Simulation summary

crystal, symmetry, system, functional, result, experiment
trihafnium tetranitride, I-43d, -, SevenNet-l3i5 (machine-learned potential), volume per atom 16 Å³ per atom, -
PbTi2SnO6, R32, -, SevenNet-0 (machine-learned potential), volume per atom 12 Å³ per atom, -
magnesium silicon nitride, P3m1, pressure: 12 GPa, GGA-PBEsol, min. optical phonon freq. at Γ (imag. as negative) 191.4 1/cm; average high-frequency dielectric constant 4.623, -
CaF2, Fm-3m, -3% biaxial strain in the (001) plane, GGA-PBEsol, computed smallest direct gap 7.535 eV, unstrained CaF2 (Fm-3m): smallest direct gap 12.1 eV (far-UV reflectance)
CoNiF4, Cmmm, +3.6% biaxial strain in the (001) plane, GGA-PBE, total magnetic moment per atom 0.2 Bohr magnetons per atom, -
Zn2HfSnN4, Pc, -, GGA-PBEsol, me* 0.20 m_e, -
InSn, P63/mmc, -, GGA-PBE, formation energy from the elements 0.1 eV atom⁻¹, -
InSbSeTe2, Cm, -, PET-OMat-S (machine-learned potential), volume per atom 34 Å³ per atom, -
HfZr2TiS8, P-4m2, -, GGA-PBE, volume per atom 20 Å³ per atom, -
zinc-blende SiGe, -, -, r2SCAN meta-GGA, volume per atom 21 Å³ per atom, -
Ta2NbN3, R32, "+1.6% (10-10) biaxial strain, out-of-plane dimension fixed", SevenNet-l3i5 (machine-learned potential), strain-induced change in total energy 14.48 meV atom⁻¹; ⟨σ∥⟩ (tension positive) 12.84 GPa, -
Pb2Zn2SeTe3, Pmmm, lattice fixed to that of Pb2Sn2SeTe3, r2SCAN meta-GGA, mean density of states in a window of roughly ±0.2 eV centred on EF 0.279 states/eV per atom, -
Mn4Ir3RhSi4, Pm, -2.4% [010] uniaxial strain, GGA-PBE, total magnetic moment per atom 1.2 Bohr magnetons per atom, -
CdZnSe2, P63mc, under biaxial strain of +3% in the (0001) plane, vdW-DF-C09, me* 0.08 m_e, -
Ti4AlGeC2, P-6m2, -, PET-OMat-S (machine-learned potential), formation energy from the elements -0.8 eV atom⁻¹, -
Mg2Cd2SeTe3, Amm2, -1% uniaxial strain along [001], PET-MAD-S 1.6 (machine-learned potential), volume per atom 33 Å³ per atom, -